Experimentally, Ag (Fm-3m) has a bulk modulus of 100.7 GPa (300 K). Within PET-OMat-S (machine-learned potential), 4H hexagonal elemental silver is found to have a bulk modulus K of 88 GPa. PbSb2O6-type strontium metaantimonate (P$\bar{3}$1m, No. 162) was studied in PET-OMAD-S (machine-learned potential), where its bulk modulus K equals 93 GPa. CuIr (P4/mmm, No. 123) was studied in optB86b-vdW, where its bulk modulus K equals 239 GPa. When CsBr (Pm-3m) is measured, the bulk modulus is 15.8 GPa (295 K, average of room-temperature measurements in Landolt-Börnstein). Within DFT (PBEsol), CsCl-type cesium bromide is found to have a bulk modulus K of 16 GPa. Measurements on HgAl2Se4 (I-4) find a bulk modulus of 66 GPa (defect chalcopyrite). Within PET-MAD-S 1.6 (machine-learned potential), defect chalcopyrite HgAl$_2$Se$_4$ is found to have a bulk modulus K of 38 GPa. ordered Ta$_{0.5}$Nb$_{0.5}$C (P$\bar{6}$m2, No. 187) was studied in PET-OMat-S (machine-learned potential), where its bulk modulus K equals 228 GPa. Within MACE-MPA-0 (machine-learned potential), TiTaNb$_2$ (P4mm, No. 99) is found to have a bulk modulus K of 135 GPa. PbPtSeTe (R3m, No. 160) was studied in PET-OMAD-S (machine-learned potential), where its bulk modulus K equals 62 GPa. Experimentally, unstrained ZnSe (F-43m) has a bulk modulus of 64.9 GPa (polycrystal, ultrasonic pulse-echo overlap). zinc(II) selenide (ZnSe) ((111) plane strained biaxially by -1%) was studied in DFT (PBEsol), where its bulk modulus K equals 70 GPa. barium trisulfide (BaS$_3$) (P$\bar{4}$2$_1$m, No. 113) was studied in DFT (PBEsol), where its bulk modulus K equals 41 GPa. AuAgLi$_2$ (Fm$\bar{3}$m, No. 225) (cell parameters taken from AuAgZn$_2$) was studied in DFT (PBEsol), where its bulk modulus K equals 48 GPa. Within PET-OMAD-S (machine-learned potential), ordered Sr$_{0.75}$Ca$_{0.25}$ (Pm$\bar{3}$m, No. 221) is found to have a bulk modulus K of 13 GPa.